LiYbO2 in I41/amd; the Hubbard-I limit (on PBEsol, with multiplets scaled to measurement); charge transfer energy ΔCT from the occupied bands to the 4f shell 4.3 eV; rare-earth valence (Hubbard-I) 3
Na2EuScO4 in R-3m; the Hubbard-I limit (on PBEsol, with multiplets scaled to measurement); charge transfer energy ΔCT from the occupied bands to the 4f shell 3.27 eV; rare-earth valence (Hubbard-I) 3
ytterbium(III) oxide (Yb2O3) in #167; the Hubbard-I limit (on PBEsol, with multiplets scaled to measurement); charge transfer energy ΔCT from the occupied bands to the 4f shell 4.2 eV; rare-earth valence (Hubbard-I) 3
Ba2EuBiO6 in C2/m; the Hubbard-I limit (on PBEsol, with multiplets scaled to measurement); charge transfer energy ΔCT from the occupied bands to the 4f shell 3.3 eV; rare-earth valence (Hubbard-I) 3
EuMg2NbN4 in Fmm2; the Hubbard-I limit (on PBEsol, with multiplets scaled to measurement); charge transfer energy ΔCT from the occupied bands to the 4f shell 1.9 eV; rare-earth valence (Hubbard-I) 3
EuScO3 in R3c; the Hubbard-I limit (on PBEsol, with multiplets scaled to measurement); charge transfer energy ΔCT from the occupied bands to the 4f shell 3.2 eV; rare-earth valence (Hubbard-I) 3